Calculated properties

Tc₅BeSi₂ [I4/mcm] was studied in DFT (r2SCAN), where its average volume per atom equals 12.8 Å³ per atom.

Within hybrid DFT (HSE06), NaAg₃In₄S₈ [R3̄m] is found to have an average volume per atom of 20.1 Å³ per atom.

Al₂Te₅ [I4/m] was studied in r²SCAN+rVV10, where its average volume per atom equals 31.9 Å³ per atom.

Within DFT (r2SCAN), Sc₃BiSb₂ [P6₃/mmc] is found to have an average volume per atom of 26.1 Å³ per atom.

Within DFT (r2SCAN), Y₂Sc₃O₇ [C2/m] is found to have an average volume per atom of 11.8 Å³ per atom.

rutile HfO₂ was studied in DFT (r2SCAN), where its average volume per atom equals 12.6 Å³ per atom. In the lab, HfO2 (P21/c) shows a volume of 11.53 Å³/atom (diffraction).

Within DFT (r2SCAN), VRuIr₆ [Fm3̄m] is found to have an average volume per atom of 13.9 Å³ per atom.

LiCuFeSnS₄ [I4̄] was studied in DFT (r2SCAN), where its average volume per atom equals 20.5 Å³ per atom.

Zr₅ReOs₄ [C2/m] was studied in DFT (r2SCAN), where its average volume per atom equals 17.6 Å³ per atom.

Within SCAN, NaRuO2 [Fd-3m] is found to have an average volume per atom of 10.6 Å³ per atom. Measurements on NaRuO2 (R-3m) find a volume of 10.84 Å³/atom (diffraction).

Within r²SCAN+rVV10, BaGe₂Te₂Se₃ [I4₁/amd] is found to have an average volume per atom of 31.6 Å³ per atom.

Within DFT (r2SCAN), KYHf₃CN₄ [R3̄m] is found to have an average volume per atom of 13.8 Å³ per atom.